Simulation summary

[HSE06+D3] behoite (beryllium hydroxide): volume = 7 Å³/atom; vs measured: volume 7.38 Å³/atom (diffraction)
[r²SCANh] Sc3MoN4 (space group P-1): volume = 11 Å³/atom